Computed values

r²SCAN+rVV10 run on SnSc4Te7 (P-3m1) finished: mean atomic volume = 30.4 Å³/atom
r2SCAN run on Cu1 Ga1 O6 Si2 (No. 155) finished: ρ_calc = 5.651 g/cm^3, mean distance to the closest neighbouring atom = 1.820 Å, lattice parameter a = 4.841 Å, c = 12.40 Å, average of the 3 shortest interatomic distances from the Ga site = 1.859 Å
LDA run on Al1 Ga1 Sb2 (No. 122) (remark: doubtful: it includes the strain energy of another functional's geometry) finished: ΔEf = -0.14 eV atom⁻¹
PBEsol run on Ag2 Hf1 Rb2 S4 (No. 21) finished: mean atomic volume = 26.4 Å³/atom
MACE-MPA-0 (machine-learned potential) run on YbNi4Zn (F-43m) finished: longitudinal sound speed in the polycrystalline material = 4.511 km/s, vt (polycrystal) = 2.427 km/s, Debye characteristic temperature from elastic data = 340.5 K
r²SCAN+D3(BJ)-ATM run on SrCa3TeS3 (Amm2) (remark: doubtful) finished: conduction-band effective mass = 0.39 m0
r2SCAN run on Cu1 Nb1 O3 (No. 12), ε_biax = +3% in the (100) plane, all other strains zero (remark: doubtful) finished: average high-frequency dielectric constant = 5.586, orientationally averaged refractive index in the long-wavelength limit = 2.364
PBEsol run on Cl3 Cs2 F2 Zn1 (No. 38) (remark: doubtful: the cell and its end members may not have kept one structure) finished: mixing enthalpy with respect to P4/mmm Cs2ZnF5 and P4/mmm Cs2ZnCl5 = -0.149 meV atom⁻¹
PET-OMat-S (machine-learned potential) run on Ir1 Ru3 Sr8 (No. 221) (remark: doubtful: the cell and its end members may not have kept one structure) finished: mixing enthalpy with respect to Fm-3m Sr2Ir and Fm-3m Sr2Ru = -4.455 meV atom⁻¹
PBEsol run on Ca1 F6 Pb2 (No. 71) (remark: without LO-TO splitting) finished: top zone-centre optical mode = 333 cm^-1
r2SCAN run on Al1 Na1 Se2 (No. 15), biaxial ε∥ = +1.6%, (001) plane finished: ΔE vs. the undeformed cell = 1.034 meV atom⁻¹, mean biaxial stress (tension positive) = 0.393 GPa
HSE06 run on Mg1 N2 Si1 (No. 160), constrained to the MgGeN2 lattice finished: computed Eg = 2.32 eV [expt.: unstrained Mg1 N2 Si1 (Pna21): band gap = 5.6 eV (X-ray emission and absorption)]
r²SCAN+D3(BJ) run on Hf2TiSe4S2 (C2/m) finished: lattice parameter a = 13.53 Å, unit cell dimension b = 3.648 Å, c = 8.890 Å, ρ_calc = 6.219 g/cm^3, mean distance to the closest neighbouring atom = 2.537 Å, β (conventional cell) = 107.2 degrees
LDA run on Al1 Bi1 I1 S4 Sb1 (No. 8) (remark: doubtful: it includes the strain energy of another functional's geometry) finished: ΔEf = -0.71 eV atom⁻¹
r2SCAN run on Mg2NiPd (Fm-3m) finished: computed Eg = 0.00 eV
PBEsol run on O4 Ta1 W1 (No. 113) finished: ρ(300 K) = 80.5 μΩ·cm
LDA run on 4H-SnS2 (No. 186), biaxial ε∥ = +3%, (0001) plane finished: mean atomic volume = 22.3 Å³/atom
GFN1-xTB (tight binding) run on As4 In7 P1 Sb2 (No. 160) finished: mean atomic volume = 29.6 Å³/atom
r2SCAN run on AgPdIn2Bi2 (F222) finished: mean atomic volume = 23.6 Å³/atom
PBEsol run on Sr2NiO2F2 (I4/mmm) finished: B0 = 102 GPa
HSE06 run on Ag1 Al1 Mg2 Te4 (No. 121), P = 1.5 GPa (remark: doubtful: two programs disagree under PBEsol) finished: c = 12.33 Å
evGW0@PBEsol run on KBiS2 (R3m), at 3 GPa finished: computed Eg = 2.24 eV [expt.: KBiS2 (R-3m) at ambient pressure: band gap = 1.55 eV (powder, diffuse reflectance)]
MACE-MPA-0 (machine-learned potential) run on As4 Ga7 Sb3 (No. 160), P = 4 GPa finished: frequency of the lowest Γ-point optical mode (negative values denote imaginary frequencies) = 27.23 cm^-1
PET-OMat-S (machine-learned potential) run on Al6 As1 N5 (No. 157) finished: ΔEf = -1.13 eV atom⁻¹
BLYP+D3(BJ) run on NaGaAs (C2/m) finished: frequency of the lowest Γ-point optical mode (negative values denote imaginary frequencies) = 77.43 cm^-1
r2SCAN run on Ge2 W1 (No. 139) finished: mean atomic volume = 15.1 Å³/atom
LDA run on RbLiSe (P4/nmm) finished: B0 = 27 GPa
TPSS run on Cs1 Na1 O1 (No. 129) finished: ΔEf = -1.08 eV atom⁻¹
HSE06 run on Al2 Hg2 Sr1 (No. 139) finished: frequency of the lowest Γ-point optical mode (negative values denote imaginary frequencies) = 52.64 cm^-1
PBEsol run on Au1 O1 Se1 Y1 (No. 67) finished: VRH shear modulus G = 39.49 GPa, modulus of elasticity (Hill average) = 103.7 GPa, ν_VRH = 0.312, longitudinal sound speed in the polycrystalline material = 4.085 km/s, vt (polycrystal) = 2.133 km/s
rev-vdW-DF2 run on Cs1 K1 Na1 Sb1 (No. 164), uniaxially strained by -3% along [11-20] finished: computed min. direct gap = 0.328 eV
r2SCAN run on C1 Ca1 In1 Y2 (No. 123) finished: mean atomic volume = 24.4 Å³/atom